* BaMgF4 (Cmcm), +2% uniaxial strain along [010]: TM computed smallest direct gap 6.900 eV; vs experimental value: unstrained BaMgF4 (Cmc21): optical gap 9.5 eV (absorption onset from transmission and excitation spectra)